Calculated properties

Formula & Symmetry & Case & experiment & Method & Remark & Result \\
\hline
C22H14N2 & P21/c & - & volume 9.59 Å³/atom (293 K, diffraction) & PET-MAD-S 1.6+D3(BJ) (machine-learned potential) & - & V/N 9.1 Å³/atom \\
Cd$_{3}$Hg$_{2}$ZnTe$_{6}$ & P3m1 & - & - & r²SCAN & without LO-TO splitting & highest Γ-point phonon frequency 178 1/cm \\
CaMgPb$_{2}$P$_{4}$ & Ama2 & - & - & SCAN+rVV10 & doubtful: it includes the strain energy of another functional's geometry & E$_{form}$ -0.16 eV atom⁻¹ \\
CdGePAs & I212121 & - & - & GGA-PBEsol & - & V/N 23.5 Å³/atom \\
La$_{5}$Cd$_{2}$Sn & I4/mcm & - & - & r²SCAN & - & electronic DOS in a window of about ±0.4 eV centered on the Fermi energy 1.167 states/eV per atom \\
La3NbO7 & Pnma & - & - & GW (G₀W₀@r2SCAN) & - & calculated lowest direct bandgap 4.772 eV \\
VFe$_{5}$S$_{8}$ & Pm & biaxial ε$_{∥}$ = -2.4%, (001) plane & - & CHGNet 0.3.0 (machine-learned potential) & - & E(ε) − E(0) -1.666 meV atom⁻¹; mean biaxial stress (tension positive) -1.304 GPa \\
ordered MoVS$_{1.5}$Te$_{2.5}$ & P3m1 & - & - & r2SCAN+rVV10 & - & E$_{form}$ -0.58 eV atom⁻¹ \\
Sr$_{2}$Cu$_{2}$Al & R$\bar{3}$m & biaxial ε$_{∥}$ = -2.4%, (0001) plane & - & r²SCAN & - & V/N 27.9 Å³/atom \\
rhombohedral perovskite BiAlO$_{3}$ & - & biaxial ε$_{∥}$ = +1%, (10$\bar{1}$0) plane & - & HSE & - & V/N 11.3 Å³/atom \\
In$_{3}$Ga$_{3}$Sb$_{2}$As$_{4}$ & P3m1 & - & - & vdW-DF2 & - & C$_{44}$ 17.33 GPa; Poisson's ratio from the Hill-averaged bulk and shear moduli 0.265; empirically predicted hardness H$_{V}$ 2.960 GPa; v$_{L}$ (polycrystal) 3.585 km/s; transverse acoustic velocity v$_{T}$ in polycrystalline form 2.026 km/s; Θ$_{D}$ (elastic) 211.8 K \\
FeSeO & P2$_{1}$/c & (100) in-plane biaxial strain of +2.4%, no out-of-plane cell relaxation & - & GGA-PBEsol & - & E(ε) − E(0) 16.81 meV atom⁻¹; mean biaxial stress (tension positive) 9.130 GPa \\
AgZn$_{2}$GaS$_{4}$ & Aem2 & - & - & r²SCAN & - & relative energy vs. I$\bar{4}$2m ordering 22.72 meV atom⁻¹ \\
Pd$_{6}$NiAl$_{2}$ & Fmmm & - & - & WC & doubtful: it includes the strain energy of another functional's geometry & E$_{form}$ -0.56 eV atom⁻¹ \\
Cs$_{3}$SbF$_{6}$ & R3 & in the Rb$_{3}$SbF$_{6}$ lattice & - & r²SCAN & - & direction-averaged hole mass m$_{h}$ (harmonic mean) 3.897 mₑ \\
Na$_{4}$SnPb$_{3}$Br$_{12}$ & I4/m & - & - & r²SCAN & - & direction-averaged hole mass m$_{h}$ (harmonic mean) 0.236 mₑ \\